Simulation summary

Formula; Space group; Method; Result; experiment
cubic Laves phase Al₂Gd; -; B3LYP; "isotropic modulus of rigidity 55.5 GPa; polycrystalline Young's modulus E 134 GPa; Poisson coefficient ν in the isotropic approximation 0.202; C11 160 GPa; C12 32.1 GPa; C13 32.1 GPa"; C11 169.3 GPa (4 K, measured elastic constants), C12 34.92 GPa (4 K, measured elastic constants)
rock-salt VN; Fm-3m; HSE06+D3; "isotropic modulus of rigidity 210 GPa; polycrystalline Young's modulus E 507 GPa; Poisson coefficient ν in the isotropic approximation 0.209; C11 732 GPa; C12 69.8 GPa; C13 69.8 GPa"; "shear modulus 159 GPa (isotropic average), Young's modulus 380 GPa (cubic, 298 K); VN (Fm-3m): Poisson's ratio 0.256 (film, VRH average of measured elastic constants), C12 135 GPa (film, line-focus acoustic microscopy); VN (cubic, Fm-3m): C11 537 GPa (epitaxial single-crystal film on MgO(001), 2.6 um thick, SAW velocity directional variation)"
delta-AlO₂H; Pmn2₁; r2SCAN+D3; "isotropic modulus of rigidity 153 GPa; polycrystalline Young's modulus E 357 GPa; Poisson coefficient ν in the isotropic approximation 0.169; C11 443 GPa; C12 74.3 GPa; C13 103 GPa"; shear modulus 145.2 GPa (single crystal, Brillouin scattering)
iron phosphide (Fe₂P); P-62m; HSE06; "isotropic modulus of rigidity 67.1 GPa; polycrystalline Young's modulus E 167 GPa; Poisson coefficient ν in the isotropic approximation 0.249"; -
zinc-blende CdS; F-43m; PBE; "isotropic modulus of rigidity 17.5 GPa; polycrystalline Young's modulus E 47.4 GPa; Poisson coefficient ν in the isotropic approximation 0.352; C11 66.5 GPa; C12 46.8 GPa; C13 46.8 GPa"; CdS (hexagonal, P63mc): shear modulus 15 GPa (293 K, polycrystal average from single-crystal data), Young's modulus 42 GPa (polycrystal, 293 K), Poisson's ratio 0.38 (293 K, polycrystal average from single-crystal data)
Ga₅Y₃O₁₂ garnet; -; r2SCAN0; "isotropic modulus of rigidity 97.0 GPa; polycrystalline Young's modulus E 248 GPa; Poisson coefficient ν in the isotropic approximation 0.279; C11 310 GPa; C12 126 GPa; C13 126 GPa"; shear modulus 92 GPa (garnet, single crystal, average from measured elastic constants, Brillouin scattering), Young's modulus 235 GPa (garnet, single crystal, average from measured elastic constants, Brillouin scattering), Poisson's ratio 0.28 (garnet, single crystal, average from measured elastic constants, Brillouin scattering), C11 290.3 GPa (ultrasonic velocities), C12 117.3 GPa (ultrasonic velocities)
rock-salt CaO; Fm-3m; r2SCAN+D4; "isotropic modulus of rigidity 83.3 GPa; polycrystalline Young's modulus E 203 GPa; Poisson coefficient ν in the isotropic approximation 0.216; C11 237 GPa; C12 59.4 GPa; C13 59.4 GPa"; shear modulus 81.2 GPa (lime, 298 K, isotropic average), Young's modulus 200 GPa (ceramic), Poisson's ratio 0.21 (polycrystal, 298 K), C11 221.89 GPa (rock salt, 298 K, sound velocities), C12 57.67 GPa (single crystal, 300 K, resonant ultrasound spectroscopy)
rock-salt CaTe; -; HSEsol; "isotropic modulus of rigidity 26.7 GPa; polycrystalline Young's modulus E 65.8 GPa; Poisson coefficient ν in the isotropic approximation 0.233; C11 94.3 GPa; C12 14.6 GPa; C13 14.6 GPa"; -
L12 AuCu₃; Pm-3m; HSE06+D3; "isotropic modulus of rigidity 57.0 GPa; polycrystalline Young's modulus E 154 GPa; Poisson coefficient ν in the isotropic approximation 0.348; C11 205 GPa; C12 149 GPa; C13 149 GPa"; "C11 187 GPa (L1_2, single crystal, 298 K), C12 138.3 GPa (single crystal); AuCu3 (fcc, Fm-3m): Young's modulus 114.74 GPa (polycrystal)"
LiCrGe2O6; P21/c; vdW-DF-cx; "isotropic modulus of rigidity 57.3 GPa; polycrystalline Young's modulus E 146 GPa; Poisson coefficient ν in the isotropic approximation 0.277; C11 191 GPa; C12 86.8 GPa; C13 73.9 GPa"; -
cubic Y₂O₃; Ia-3; HSEsol; "isotropic modulus of rigidity 69.6 GPa; polycrystalline Young's modulus E 182 GPa; Poisson coefficient ν in the isotropic approximation 0.307; C11 234 GPa; C12 119 GPa; C13 119 GPa"; shear modulus 67 GPa, Young's modulus 173 GPa, Poisson's ratio 0.3, C11 223.6 GPa (single crystal, 295 K, Brillouin spectroscopy), C12 112.4 GPa (single crystal, 295 K, Brillouin spectroscopy)
monazite-type CePO₄; -; PBE0; "isotropic modulus of rigidity 54.3 GPa; polycrystalline Young's modulus E 141 GPa; Poisson coefficient ν in the isotropic approximation 0.297; C11 250 GPa; C12 74.1 GPa; C13 73.6 GPa"; shear modulus 58 GPa (polycrystal), Young's modulus 150 GPa (polycrystal)
calcium nitride (Ca₂N); R-3m; vdW-DF3-opt2; "isotropic modulus of rigidity 16.6 GPa; polycrystalline Young's modulus E 43.3 GPa; Poisson coefficient ν in the isotropic approximation 0.306; C11 106 GPa; C12 29.1 GPa; C13 6.9 GPa"; -
rutile MnF₂; P4₂/mnm; r2SCANh; "isotropic modulus of rigidity 30.5 GPa; polycrystalline Young's modulus E 82.9 GPa; Poisson coefficient ν in the isotropic approximation 0.360; C11 111 GPa; C12 90.6 GPa; C13 80.4 GPa"; shear modulus 31.65 GPa (rutile, 300 K, Hill average of single-crystal constants, pulse ultrasonic), Poisson's ratio 0.349 (rutile, 293 K, Hill average of single-crystal constants, pulse ultrasonic), C11 101.9 GPa (295 K, average of earlier room-temperature measurements), C12 79.7 GPa (295 K, average of earlier room-temperature measurements), C13 70.7 GPa (rutile, single crystal, 300 K, ultrasonic velocity)
barium manganese fluoride (BaMnF₄); Cmc2₁; rVV10; "isotropic modulus of rigidity 20.6 GPa; polycrystalline Young's modulus E 54.9 GPa; Poisson coefficient ν in the isotropic approximation 0.335; C11 136 GPa; C12 43.1 GPa; C13 59.6 GPa"; -
corundum-type V₂O₃; -; r2SCAN+D4; "isotropic modulus of rigidity 92.2 GPa; polycrystalline Young's modulus E 240 GPa; Poisson coefficient ν in the isotropic approximation 0.304; C11 306 GPa; C12 120 GPa; C13 161 GPa"; shear modulus 80.18 GPa (α-Al2O3 type (trigonal), single crystal, 273 K, Hill average, ultrasonic pulse), Poisson's ratio 0.294 (α-Al2O3 type (trigonal), single crystal, 298 K, Hill average, ultrasonic pulse), C11 216 GPa (trigonal, single crystal, 293 K, ultrasonic), C12 71.5 GPa (high-temperature metallic phase, 298 K), C13 148 GPa (trigonal, single crystal, 293 K, ultrasonic)
inverse spinel Fe₂NiO₄; Imma; HSEsol; "isotropic modulus of rigidity 80.1 GPa; polycrystalline Young's modulus E 214 GPa; Poisson coefficient ν in the isotropic approximation 0.334"; "Fe2NiO4 (Fd-3m): Young's modulus 180 GPa, Poisson's ratio 0.327 (polycrystal, 298 K); Fe2NiO4 (trevorite, Fd-3m): shear modulus 71.3 GPa (ultrasonic)"
wurtzite GaN; P6₃mc; LAK; "isotropic modulus of rigidity 118 GPa; polycrystalline Young's modulus E 291 GPa; Poisson coefficient ν in the isotropic approximation 0.234; C11 359 GPa; C12 115 GPa; C13 75.2 GPa"; shear modulus 120 GPa (isotropic average), Young's modulus 323 GPa (single crystal, 298 K), Poisson's ratio 0.23 (wurtzite), C11 373 GPa (wurtzite, single crystal, GaN substrate), C12 145 GPa (wurtzite), C13 106 GPa (single crystal, 300 K)
CoP3; Im-3; r2SCANh; "isotropic modulus of rigidity 136 GPa; polycrystalline Young's modulus E 319 GPa; Poisson coefficient ν in the isotropic approximation 0.169; C11 354 GPa; C12 63.8 GPa; C13 63.8 GPa"; -
NaOsO3; Pnma; r2SCAN0; "isotropic modulus of rigidity 110 GPa; polycrystalline Young's modulus E 275 GPa; Poisson coefficient ν in the isotropic approximation 0.247; C11 328 GPa; C12 80.6 GPa; C13 159 GPa"; -
Li₂B₄O₇; I4₁cd; PBEsol; "isotropic modulus of rigidity 42.0 GPa; polycrystalline Young's modulus E 91.2 GPa; Poisson coefficient ν in the isotropic approximation 0.0863; C11 122 GPa; C12 -0.6 GPa; C13 21.2 GPa"; C11 135 GPa (single crystal, constant electric field), C12 3.57 GPa (tetragonal (4mm), single crystal), C13 30 GPa (single crystal)
cubic perovskite TaKO₃; -; r2SCAN; "isotropic modulus of rigidity 136 GPa; polycrystalline Young's modulus E 336 GPa; Poisson coefficient ν in the isotropic approximation 0.235; C11 468 GPa; C12 83.0 GPa; C13 83.0 GPa"; shear modulus 124 GPa, Young's modulus 316 GPa, Poisson's ratio 0.27, C11 431 GPa (cubic, single crystal, 298 K), C12 102.7 GPa (cubic perovskite, single crystal, Brillouin scattering)
Be; P6₃/mmc; B3LYP; "isotropic modulus of rigidity 163 GPa; polycrystalline Young's modulus E 340 GPa; Poisson coefficient ν in the isotropic approximation 0.0443; C11 310 GPa; C12 23.7 GPa; C13 17.2 GPa"; shear modulus 138 GPa (polycrystal, commercial sheet), Young's modulus 287 GPa (298 K, I-70 grade), Poisson's ratio 0.08 (I-70A commercial grade), C11 292.3 GPa (hcp, single crystal), C12 26.7 GPa (hcp, single crystal), C13 14 GPa (hcp, single crystal)
MAX-phase Ti₂GeC; -; PBE+D3; "isotropic modulus of rigidity 118 GPa; polycrystalline Young's modulus E 288 GPa; Poisson coefficient ν in the isotropic approximation 0.217; C11 310 GPa; C12 82.2 GPa; C13 107 GPa"; -
InSb-I; -; MS2; "isotropic modulus of rigidity 20.7 GPa; polycrystalline Young's modulus E 53.3 GPa; Poisson coefficient ν in the isotropic approximation 0.286; C11 59.9 GPa; C12 32.4 GPa; C13 32.4 GPa"; shear modulus 23 GPa (isotropic average), Young's modulus 61.9 GPa (zincblende, isotropic polycrystal average), Poisson's ratio 0.298 (isotropic average of measured elastic constants), C11 66.69 GPa (single crystal, 300 K), C12 36.49 GPa (zincblende, single crystal, 298 K, adiabatic)
LiIn; Fd-3m; r2SCANh; "isotropic modulus of rigidity 23.0 GPa; polycrystalline Young's modulus E 58.3 GPa; Poisson coefficient ν in the isotropic approximation 0.269; C11 54.2 GPa; C12 36.0 GPa; C13 36.0 GPa"; C11 55.89 GPa (single crystal, 293 K, ultrasonic), C12 41.69 GPa (single crystal, 293 K, ultrasonic)
dimorphite (As₄S₃); Pnma; LDA; "isotropic modulus of rigidity 8.52 GPa; polycrystalline Young's modulus E 21.5 GPa; Poisson coefficient ν in the isotropic approximation 0.261; C11 25.9 GPa; C12 10.0 GPa; C13 11.3 GPa"; -
ilmenite-type MgSiO₃; -; r2SCANh; "isotropic modulus of rigidity 138 GPa; polycrystalline Young's modulus E 342 GPa; Poisson coefficient ν in the isotropic approximation 0.239; C11 478 GPa; C12 157 GPa; C13 83.9 GPa"; "shear modulus 132 GPa (single crystal, Brillouin spectroscopy at room conditions), Poisson's ratio 0.24 (akimotoite), C11 472 GPa (ilmenite structure, 298 K), C12 168 GPa (ilmenite structure, 298 K), C13 70 GPa (ilmenite, single crystal); MgSiO3 (phase not stated): Young's modulus 90 GPa (ceramic)"
cobalt bromide (CoBr₂); P-3m1; r2SCAN; "isotropic modulus of rigidity 9.50 GPa; polycrystalline Young's modulus E 24.1 GPa; Poisson coefficient ν in the isotropic approximation 0.266; C11 66.7 GPa; C12 23.9 GPa; C13 3.9 GPa"; -
rock-salt EuTe; Fm-3m; PBE+D3; "isotropic modulus of rigidity 26.0 GPa; polycrystalline Young's modulus E 63.4 GPa; Poisson coefficient ν in the isotropic approximation 0.220; C11 109 GPa; C12 2.2 GPa; C13 2.2 GPa"; C11 93.6 GPa (77.6 K), C12 6.7 GPa (77.6 K)
rock-salt RbBr; -; rev-vdW-DF2; "isotropic modulus of rigidity 7.22 GPa; polycrystalline Young's modulus E 18.6 GPa; Poisson coefficient ν in the isotropic approximation 0.286; C11 37.3 GPa; C12 3.1 GPa; C13 3.1 GPa"; shear modulus 6.46 GPa (rock salt, single crystal, 295 K, Hill average of single-crystal constants, ultrasonic pulse), Young's modulus 17 GPa (polycrystal, 298 K), Poisson's ratio 0.29 (polycrystal, 298 K), C11 31.7 GPa (rock-salt, single crystal, 300 K), C12 5 GPa (cubic, single crystal, 300 K)
perovskite KNiF3; Pm-3m; vdW-DF3-opt2; "isotropic modulus of rigidity 43.1 GPa; polycrystalline Young's modulus E 111 GPa; Poisson coefficient ν in the isotropic approximation 0.283; C11 162 GPa; C12 46.3 GPa; C13 46.3 GPa"; shear modulus 45.6 GPa (cubic perovskite, 298 K, Hill average of measured single-crystal elastic constants, ultrasonic pulse), Poisson's ratio 0.273 (cubic perovskite, 298 K, Hill average of measured single-crystal elastic constants, ultrasonic pulse)